InGa2BN4 [#160] by evGW0@r2SCAN => computed band gap 2.02 eV
La3P2S [Immm] by r²SCAN => lowest optical phonon at the zone centre (negative if imaginary) 103.9 cm⁻¹
BaVF6 [#166] by SevenNet-0 (machine-learned potential) => elastic constant C44 9.61 GPa, Poisson's ratio (Hill average) 0.398, longitudinal speed of sound in a polycrystal 3.928 km/s, transverse speed of sound in a polycrystal 1.620 km/s, elastic Debye temperature 221.9 K
SrGa2O4 [P21/m] by WC (remark: doubtful: it includes the strain energy of another functional's geometry) => formation energy -2.25 eV/atom
Pt4GaSn [#123] by GGA-PBEsol => bulk modulus 181 GPa
Sr4Ti3O10 [#139], biaxial ε∥ = -1.6%, (110) plane by r²SCAN => energy relative to the unstrained cell 7.080 meV/atom, mean in-plane stress, positive in tension -5.780 GPa
GeSi4C5 [#119] by PET-MAD-S 1.6+D3(BJ) (machine-learned potential) => elastic constant C44 228.2 GPa, Poisson's ratio (Hill average) 0.172, Vickers hardness (empirical estimate) 26.12 GPa, longitudinal speed of sound in a polycrystal 10.63 km/s, transverse speed of sound in a polycrystal 6.695 km/s, elastic Debye temperature 1001 K
KCdI2Br [P4/mmm] by HSE => density 4.130 g/cm³, mean distance to the nearest neighbour 3.099 Å, lattice constant a 5.968 Å, lattice constant c 5.477 Å, mean distance from the I site to its 2 nearest neighbours 2.984 Å
Ga2AlB2P5 [#160] by r²SCAN => lowest optical phonon at the zone centre (negative if imaginary) 68.88 cm⁻¹
AgNCO [#11] by LDA => volume 13.3 Å³/atom; vs measured: volume = 14.89 Å³/atom (diffraction)
Y4NiCu3 [#123], lattice fixed to that of Sc4NiCu3 by r²SCAN => mean distance to the nearest neighbour 2.778 Å, mean distance from the Y site to its first shell of neighbours 2.898 Å
Ni2PdInSn2 [#74] by r²SCAN => volume 18.2 Å³/atom
epsilon-indium(II) selenide by rVV10 => formation energy -0.48 eV/atom; vs measured: InSe (phase not stated): formation enthalpy = -118 kJ/mol (powder, 298.15 K, uncertainty 13 kJ/mol, auxiliary data not documented, oxygen combustion calorimetry)
WTiSi2 [#11] by GGA-PBEsol => lowest optical phonon at the zone centre (negative if imaginary) 123.2 cm⁻¹, electron-phonon coupling constant λ 0.541, electrons' mean free path at 300 K 3.280 nm
HHgCl3 [#2] by SCAN+rVV10 => mean electron effective mass 0.57 m_e
SiCl3Br [Pmn21] by HSE06+D3(BJ) => computed band gap 6.24 eV
MnCuZn6 [P4/mmm], +2% biaxial strain in the (001) plane by GGA-PBEsol (remark: doubtful) => spin polarisation near the Fermi level -22.82 %, energy relative to the unstrained cell 0.267 meV/atom
BaCa3Zn4Ge4 [#12], uniaxially strained by -2.4% along [001] by HSE => volume 23.3 Å³/atom
SrMgS2O8 [R-3] by r²SCAN => volume 11.7 Å³/atom
CuAgTe4O10 [#2] by MACE-MPA-0+D3(BJ) (machine-learned potential) => bulk modulus 40 GPa
alpha-cristobalite silicon(IV) oxide, biaxial ε∥ = -1%, (110) plane by Tersoff (force field) => volume 15.1 Å³/atom; vs measured: unstrained SiO2 (P41212): volume = 14.36 Å³/atom (301 K, diffraction)
Ru2GeGa [#123] by GGA-PBEsol => computed band gap 0.00 eV
Cs2Li3I5 [#12], at p = 6 GPa by GGA-PBEsol => lowest optical phonon at the zone centre (negative if imaginary) 39.33 cm⁻¹, mean electronic relative permittivity 4.209, long-wavelength refractive index (mean over directions) 2.051
NbMoCN [R3m], on the lattice of NbZrCN by LDA => density of states within about 0.2 eV of the Fermi level 0.416 states/eV per atom, mean Fermi velocity 4.894 10⁵ m/s